Computed values

At the DFT (r2SCAN) level, La₃Pd₄Ag₄ (space group Immm) shows a formation enthalpy of -0.5 eV per atom.

According to DFT (r2SCAN), HfTi₂V₂N₅ (space group R3m) has a theoretical density of 7.735 g/cm^3, a ⟨dNN⟩ of 2.110 angstrom, a lattice parameter along the a axis of 3.018 angstrom, a c-axis length of 36.44 angstrom and a mean V-site bond distance (CN = 6) of 2.099 angstrom.

According to TM, Ti₄AlN₃ (space group P6₃/mmc) ([11̄00]–[112̄0] shear strain: +3.6%) has a calculated band gap of 0.0 eV. Measurements on unstrained Ti4AlN3 (P63/mmc) find a band gap of 0 eV (a metal, no gap).

At the DFT (LDA) level, NiAlSn (space group I4mm) (remark: doubtful: it includes the strain energy of another functional's geometry) shows a formation enthalpy of -0.1 eV per atom.

At the DFT (r2SCAN) level, TiNi₇ (space group P6̄m2) (remark: doubtful) shows a formation enthalpy of -0.1 eV per atom.

According to hybrid DFT (HSE06), Cs5CuAs2 (space group R-3m) has a lattice parameter along the a axis of 6.252 angstrom, a c-axis length of 28.13 angstrom, a theoretical density of 4.593 g/cm^3 and a ⟨dNN⟩ of 3.221 angstrom.

According to hybrid DFT (HSE06), ordered HfZr₀.₂₅Ti₀.₇₅O (space group Cm) has a calculated band gap of 0.0 eV.

At the DFT (r2SCAN) level, CuSn2Te3 (space group Immm) (+1.2% uniaxial strain along [100]) shows an average DOS within approximately ±0.2 eV of the Fermi level of 0.375 states/eV per atom, an energy relative to the unstrained structure of 0.702 meV/atom and a uniaxial stress σ (positive in tension) of 0.690 GPa.

At the HISS level, Ni₃InSnS₂ (space group R3̄m) ((0001) in-plane biaxial strain of +1.5%) shows a calculated band gap of 0.0 eV.

According to DFT (PBEsol), LiHF2 (space group R-3m) has a GH of 20.03 GPa, an E_Hill of 53.09 GPa, a stiffness matrix element C11 of 70.52 GPa, a stiffness matrix element C12 of 21.44 GPa and a stiffness matrix element C13 of 29.66 GPa.

According to DFT (PBEsol), Ag₆Si₂O₇ (silver pyrosilicate) (space group P2/c) (+1.5% strain applied along the [010] axis) has a volume per atom of 13 A^3/atom. Experiment gives unstrained Ag6Si2O7 (P2/c) a volume of 13.57 Å³/atom (diffraction).

According to r2SCAN+D4, C₅H₅FAtN (space group P2₁/m) has a static relative permittivity of 5.

At the HSE06+D3 level, PbZnTe₂ (space group R3m) ((0001) in-plane biaxial strain of -2%) shows a calculated direct gap Eg,dir of 1.371 eV, an energy relative to the unstrained structure of 6.250 meV/atom and an average in-plane normal stress (+ tensile, − compressive) of -1.434 GPa.

According to GFN1-xTB (tight binding), RhPd₈ (space group I4/mmm) ((001) in-plane biaxial strain of +2.25%) has an energy relative to the unstrained structure of 0.960 meV/atom and an average in-plane normal stress (+ tensile, − compressive) of 0.758 GPa.

At the DFT (LDA) level, ordered Ba₀.₅Sr₀.₅S₀.₅Te₀.₅ (space group R3m) (remark: without LO-TO splitting) shows a highest Γ-point phonon frequency of 188 cm-1.

According to PET-MAD-S 1.6 (machine-learned potential), HfTiGe (space group P4/nmm) has a stiffness matrix element C11 of 120.6 GPa, a stiffness matrix element C12 of 121.5 GPa, a stiffness matrix element C13 of 77.54 GPa, a stiffness matrix element C33 of 225.6 GPa and a stiffness matrix element C44 of 62.86 GPa.

According to Stillinger-Weber (force field), Cd5SSeTe3 (space group Cm) (remark: without LO-TO splitting) has a highest Γ-point phonon frequency of 343 cm-1.

According to rev-vdW-DF2, TaW₃Se₈ (space group P6̄m2) ((0001) in-plane biaxial strain of +1.6%) has a calculated band gap of 0.0 eV.

At the hybrid DFT (HSE06) level, RbNaZnTe2 (space group C2/c) shows a volume per atom of 36 A^3/atom.

At the DFT (r2SCAN) level, K2Ag3Br5 (space group C2/m) shows an average Ag-site bond length (first coordination sphere) of 2.829 angstrom.

At the HSEsol level, LiAlSe2 (space group I-42d) shows a calculated band gap of 3.8 eV. In the lab, LiAlSe2 (Pna21) shows a band gap of 3.6 eV (powder, optical band gap).

According to MS-PBEl, stannite-type CuMn₂InSe₄ (space group I4̄2m) has a calculated direct gap Eg,dir of 1.043 eV.

At the DFT (LDA) level, ordered GeSe₀.₅Te₀.₅ (space group P2₁/m) (remark: doubtful: the gap is so narrow that the bands may be crossed or inverted) shows a calculated direct gap Eg,dir of 0.123 eV.

According to DFT (r2SCAN), Ru₃Te₂ (space group R32) has a formation enthalpy of 0.3 eV per atom.

According to DFT (r2SCAN), BeCdZnSe₃ (space group Imm2) (-3.6% strain applied along the [010] axis) has a volume per atom of 22 A^3/atom.

At the SG4 level, ordered LaAs₀.₈Sb₀.₂ (space group I4/mmm) ((001) in-plane biaxial strain of +0.75%) shows a volume per atom of 30 A^3/atom.

At the hybrid DFT (HSE06) level, ordered Ga₀.₅Al₀.₅P₀.₆₂₅As₀.₃₇₅ (space group Pmm2) (P = 8 GPa) shows a calculated band gap of 1.9 eV.

According to PBEsol+U, CsFeI₂Br (space group C2/m) (spiral magnetic structure, 120° turn angle) has a magnetization M of 0.0 Bohr magnetons per atom.

According to optB88-vdW, SiC (silicon carbide) (space group P4̄m2) has an average DOS within approximately ±0.2 eV of the Fermi level of 0.276 states/eV per atom.

According to rVV10, C₄H₁₀Br₂CuN₁₀ (space group P1̄) has a largest local spin magnetic moment μ_spin of 0.503 μ_B.

At the DFT (LDA) level, In₈Al (space group I4/mmm) (remark: doubtful) shows an average DOS within approximately ±0.2 eV of the Fermi level of 0.469 states/eV per atom.

At the PET-OMAD-S (machine-learned potential) level, chalcopyrite MgSnSb₂ shows a formation enthalpy of -0.1 eV per atom.